Calculated properties

| Compound | Symmetry | System | Functional | Remark | Result | measured |
|---|---|---|---|---|---|---|
| V3P2S | P6_3/mmc, #194 | - | GGA-PBEsol | - | calculated band gap 0.0 eV | - |
| Cs3GaO3 | P21/c | - | DD-r2SCANH with spin-orbit coupling | - | excess of the least direct gap over the band gap by DD-r2SCANH 0.00 eV | - |
| HfV3O9 | Cmc2_1, #36 | - | r2SCAN+U | the magnetic order is undecided | largest atomic moment 0.72 μB; magnetisation 0.00 T; lead of parallel spins over the best other order 0.0 meV per magnetic atom | - |
| YV(BO3)2 | R-3 | temperature: 300 | r2SCAN meta-GGA | - | share of the heat-carrying phonons' scattering that is by four-phonon collisions at 300 K by the Boltzmann equation in r2SCAN 4.1 %; free path beyond which half of the heat is carried at 300 K by the Boltzmann equation in r2SCAN 36.6 nm | - |
| Cs2TiSnW2O8(AsO4)2 | P3, #143 | (0001) surface plane | r2SCAN meta-GGA | may be polar | surface energy 0.3 J/m² | - |
| Cu2SeS | P-4m2, #115 | - | r2SCAN meta-GGA | - | net magnetic moment 0.0 μB per atom | - |
| Fe2Ni | I4/mmm, #139 | (116) surface plane | r2SCAN meta-GGA | - | surface energy 2.4 J/m² | - |
| Mn7RuO16 | Cmmm, #65 | - | r2SCAN+U | - | density 5.44 g/cm³; energy above competing phases 9 meV/atom; states at Fermi level 0.06 per eV per atom | - |
| Li4MgHf15N20 | P4/m, #83 | - | r2SCAN meta-GGA | - | width of the clear window above the lowest plasmon 0.49 eV; width of the hyperbolic range of photon energy 0.00 eV; chroma C* 42; lightness L* 35; redness a* 38; yellowness b* -18 | - |
| W2OsN | P-6m2, #187 | - | r2SCAN meta-GGA | - | formation energy -0.1 eV per atom | - |
| CaY4Ni2Bi | I4/mcm, #140 | - | r2SCAN meta-GGA | - | volume 25 Å³ per atom | - |
| Lu4C3 | I-43d | - | HSE06 hybrid DFT | - | volume 16 Å³ per atom | - |
| Sc2HfB4O | R-3m, #166 | - | r2SCAN meta-GGA | - | density 6.65 g/cm³; energy above competing phases -13 meV/atom; cohesive energy 6.82 eV/atom; states at Fermi level 0.19 per eV per atom | - |
| Hf4S7Cl | P3m1 | - | r2SCAN+rVV10 | - | volume 22 Å³ per atom | - |
| TiMoRu2 | Fm-3m, #225 | (211) surface plane | GGA-PBEsol | - | work function 4.3 eV | - |
| YScNi2Sb2 | P-4m2, #115 | - | r2SCAN meta-GGA | - | volume 20 Å³ per atom | - |
| BiTiWO6 | R3, #146 | - | r2SCAN meta-GGA | - | width of the clear window above the lowest plasmon 1.85 eV; width of the hyperbolic range of photon energy 0.00 eV; chroma C* 16; lightness L* 40; redness a* -5; yellowness b* -15 | - |
| BONH2 | P21/c | - | r2SCAN meta-GGA | - | shear modulus 13 GPa; Young's modulus 31 GPa | - |
| V2W3O14 | P2_1/m, #11 | - | r2SCAN+U | - | formation energy -2.2 eV per atom | - |
| BaBiO2I | Cmcm, #63 | - | HSE06+D3 | - | volume 24 Å³ per atom | volume = 24.69 Å³/atom (diffraction) |
| WMoO6 | P2_1/c, #14 | - | r2SCAN meta-GGA | - | shear modulus 47 GPa; Young's modulus 100 GPa | - |
| CsVWO6 | Cc, #9 | no spin | r2SCAN meta-GGA | - | volume 15 Å³ per atom | - |
| NbIn4S2 | P-3m1 | - | r2SCAN+rVV10 | - | density 6.34 g/cm³; energy above competing phases 44 meV/atom; cohesive energy 3.92 eV/atom; states at Fermi level 0.48 per eV per atom | - |
| rutile HfO2 | P42/mnm | - | r2SCAN0 | - | volume 12 Å³ per atom | HfO2 (P21/c): volume = 11.53 Å³/atom (diffraction) |